Computed values

Formula & Space group & Case & Functional & Remark & Result & lab value \\
\hline
B3 zinc monoxide & - & (110) face, 9.7 Å thick layer & r2SCAN & - & mean nearest-neighbour distance 1.927 Å; film thickness measured between the outermost atomic centers 8.086 Å; shortest interatomic distance 1.858 Å & - \\
tetragonal CdCr$_2$Se$_4$ (cadmium selenochromite) & I4$_1$/amd & substitutional chlorine on the selenium site, 1 out of 16 & PBEsol & - & unit cell dimension a 7.583 Å; c-axis lattice parameter 10.68 Å; average distance from the dopant site to its 4 nearest neighbors 2.614 Å; change in cell volume per atom 0.624 % & - \\
orthorhombic Al1 Ga3 N4 & Pmc2$_1$ & - & GFN1-xTB (tight binding) & - & atomic volume 13 Å³ per atom & - \\
trigonal Al3 B1 Ga1 In4 N12 Sc3 & P3 & neutral indium vacancy (site 3 of 4), supercell of 24 atoms & PBEsol0 & doubtful & theoretical width of the largest electronic gap close to E$_F$ 1.846 eV & - \\
trigonal Cd4 Hg4 Se1 Te7 & P3m1 & - & PBEsol & - & energy of mixing ΔE$_{mix}$ (reference states: CdHgTe$_2$ and CdHgSe$_2$, both in space group P3m1) 0.934 meV atom⁻¹ & - \\
monoclinic Ge1 Pd1 Pt7 Si7 & Pm & neutral antisite germanium on the platinum sublattice (site 3 of 5), supercell of 32 atoms & r2SCAN & - & mean outward NN displacement Δr around the defect 0.059 Å; largest atomic shift in the host crystal 0.299 Å & - \\
Sn2GeSeTe2 & P3m1 & - & PBEsol & - & arithmetic mean of the Voigt and Reuss shear moduli 27.94 GPa; aggregate Young's modulus Y (VRH) 68.91 GPa; stiffness matrix element C11 90.22 GPa; stiffness matrix element C12 22.01 GPa; stiffness matrix element C13 29.35 GPa & - \\
monoclinic Hf1 Pt1 S2 Se2 & Pm & 2D sheet, 2L & r2SCAN+D3(BJ) & doubtful & CBM depth below vacuum 5.5 eV & - \\
rhombohedral S2 Se4 Sn3 & R3 & 2D sheet, 2L & PET-OMat-S+D3(BJ) (machine-learned potential) & - & cleavage energy 0.4 J/m² & - \\
rhombohedral Al4 Ni1 Ru1 & R$\bar{3}$m & substitutional cobalt on the ruthenium site, 1 out of 4 & AM05 & - & density of states N(E) averaged over approximately E$_F$ ± 0.4 eV 0.492 states/eV per atom & - \\
Ti2AlGaO6 & R3 & - & PBEsol & - & density of states N(E) averaged over approximately E$_F$ ± 0.4 eV 0.506 states/eV per atom; spin polarization P close to the Fermi level 93.01 %; largest normal-mode wavenumber at the simulation cell's Brillouin-zone center 621.5 1/cm; largest local magnetic moment (spin contribution) 0.675 μ_B; energy of mixing ΔE$_{mix}$ (reference states: TiAlO$_3$ and TiGaO$_3$, both in space group R3c) 3.148 meV atom⁻¹ & - \\
tetragonal Ba4 Hf1 O12 Ti1 Zr2 & I4mm & - & MACE-MPA-0 (machine-learned potential) & - & atomic volume 15 Å³ per atom & - \\
trigonal C1 Ge3 Si4 & P3m1 & - & r2SCAN & - & atomic volume 18 Å³ per atom & - \\
hexagonal Al1 C2 Nb3 & P6$_3$/mmc & - & PBE & - & unit cell dimension a 3.123 Å; c-axis lattice parameter 19.19 Å & - \\
orthorhombic zinc germanium dinitride & - & (100) face, 10.9 Å thick layer & HSE06@PBE & - & theoretical E$_g$ 2.4 eV & bulk ZnGeN2 (Pna21): band gap = 3.2 eV (powder, diffuse reflectance at room temperature) \\
monoclinic Hg4 S2 Se1 Te1 & Cm & (010) face, 4.3 Å thick layer & LDA & - & theoretical minimum direct band gap 1.629 eV & - \\
monoclinic ZrO2 & P21/c & (001) surface, 5.2 Å film & revPBE & doubtful: it includes the strain energy of another functional's geometry & surface energy 0.8 J/m² & ZrO2 (monoclinic, P21/c): mean surface energy = 3.4 J/m² (surface enthalpy, anhydrous surface, averaged over facets, calorimetry on nanoparticles) \\
2H-stannic sulfide & - & 2D sheet, 2L & PBE0@PBE & - & ionisation energy 7.7 eV & SnS2 (P-3m1): ionisation energy = 6.44 eV (single crystal, 300 K, slight surface contamination, possible band bending, XPS) \\
trigonal NbSi$_2$ (niobium disilicide) & P3$_2$12 & neutral silicon vacancy, supercell of 27 atoms & PBEsol & - & mean outward NN displacement Δr around the defect -0.024 Å; largest atomic shift in the host crystal 0.093 Å & - \\
orthorhombic As2 Fe1 K1 Mn1 & Cmme & - & SevenNet-0 (machine-learned potential) & - & formation energy per atom -0.3 eV per atom & - \\
hexagonal Au1 Cu1 Sn2 & P$\bar{6}$m2 & (11$\bar{2}$0) face, 8.6 Å thick layer & PBEsol & doubtful: it includes the strain energy of another functional's geometry & surface energy 1.0 J/m² & - \\
tetragonal Cu1 Zr2 & I4/mmm & (001) face, 22.1 Å thick layer & r2SCAN & - & surface energy 2.3 J/m² & - \\
orthorhombic Pb3 S2 Se1 & Imm2 & (100) face, 6.5 Å thick layer & PET-OMAD-S (machine-learned potential) & doubtful & surface energy 0.6 J/m² & - \\
monoclinic Bi3 Sb1 Se1 Te5 & Cm & 2D sheet, 3L & HSE06 & - & theoretical minimum direct band gap 0.581 eV & - \\
TaNb2Cr3N6 & P31m & - & SCAN & - & density of states N(E) averaged over approximately E$_F$ ± 0.4 eV 0.454 states/eV per atom; spin polarization P close to the Fermi level 2.38 %; largest local magnetic moment (spin contribution) 2.198 μ_B & - \\
trigonal Pt3 S1 Se5 & P3m1 & - & PBE+D3(BJ) & - & density of states N(E) averaged over approximately E$_F$ ± 0.4 eV 0.243 states/eV per atom & - \\
β-thorium chloride & - & (110) face, 9.0 Å thick layer & CHGNet 0.3.0 (machine-learned potential) & - & surface energy 0.2 J/m² & - \\
tetragonal Cd2 Cu1 S4 Sc1 & I$\bar{4}$2m & - & PBEsol & - & hole effective mass (harmonic mean over directions) 1.923 m0; largest normal-mode wavenumber at the simulation cell's Brillouin-zone center 343.8 1/cm & - \\
monoclinic C1 Ge1 Si6 & Pm & - & PBEsol & - & unit cell dimension a 6.064 Å; b 3.627 Å; c-axis lattice parameter 6.395 Å & - \\
trigonal C3 Ta2 Zr1 & P$\bar{3}$m1 & neutral zirconium vacancy, supercell of 24 atoms & r2SCAN & - & mean outward NN displacement Δr around the defect 0.060 Å; largest atomic shift in the host crystal 0.088 Å & - \\
cubic Bi1 Nb6 Sb1 & Pm$\bar{3}$ & substitutional tin on the antimony site, 1 out of 4 & PBEsol & - & substitution energy E$_{sub}$ 0.4 eV & - \\
WMo3S4Se4 & P3m1 & - & HSE06@PBE & - & theoretical width of the largest electronic gap close to E$_F$ 0.985 eV; theoretical occupied-unoccupied gap 0.985 eV & - \\